HSE06 predicts that Se_Cl in iron oxychloride (P2/c, no. 13) (1/12 substitution) has a M_tot per cell of 1 μB and a highest spin magnetic moment among all atomic sites of 3.922 μB.
PBEsol predicts that Ba2Sr3CdO6 (Pmm2) has a mean separation ⟨d⟩ between barium and its 6 closest neighbors of 2.664 Å.
PBE gives Zn_Al (next to 3 As and 1 P) in Al₂PAs (R3m, no. 160) (1/16 substitution) (remark: doubtful: the moment doesn't fit the electron count, so bands are partly filled on this k-mesh) a M_tot per cell of 0.556 μB and a highest spin magnetic moment among all atomic sites of 0.065 μB.
r²SCAN gives CdAg (P4/mmm, no. 123) (remark: doubtful: the cell and its end members may not have kept one structure) a mixing enthalpy (reference states: Cd and Ag, both in space group Fm3̄m) of -76.23 meV per atom.
PBEsol predicts that Al_Hg in KHgAs (P6₃/mmc, no. 194) (1/8 substitution) has an energy of substitution of 0.3 eV.
HSE06 gives ScAlN₂ (112̄0) (P3m1, no. 156) (film 8.3 angstroms in thickness) a calculated direct gap Eg,dir of 3.220 eV.
HSE03 gives open-framework Si (Si24) (Cmcm) a calculated widest gap in the density of states around EF of 0.911 eV and a calculated E_gap (HOMO-LUMO) of 0.911 eV. Measurements on it find a band gap of 1.3 eV (orthorhombic o-Si24 (CAS zeolite type), quasidirect, approximate).
PBE gives the (11-20) surface of PtNiTe2 (R3m) (3.9 Å film) (remark: doubtful: it includes the strain energy of another functional's geometry) a surface energy σ of 0.4 J m⁻².
PBEsol predicts that a 2D slab of indium monosulfide has a calculated bandgap of 1.9 eV.
PBE gives wurtzite gallium nitride (101̄0) (film 5.5 angstroms in thickness) a CBM depth below vacuum of 3.8 eV. In the lab, it shows an electron affinity of 4.06 eV ((10-10) face, scanning tunnelling spectroscopy in vacuum).
PBE predicts that CoNi₃B₂ (110) (Fmm2, no. 42) (film 7.3 angstroms in thickness) has a density of states within about 0.2 eV of the Fermi energy of 0.900 states/eV per atom, a spin polarization near EF of -31.83 % and a highest spin magnetic moment among all atomic sites of 1.122 μB.
HSE06@PBE predicts that Cd₃SSeTe (010) (Cm, no. 8) (film 8.7 angstroms in thickness) has an IP of 6.2 eV.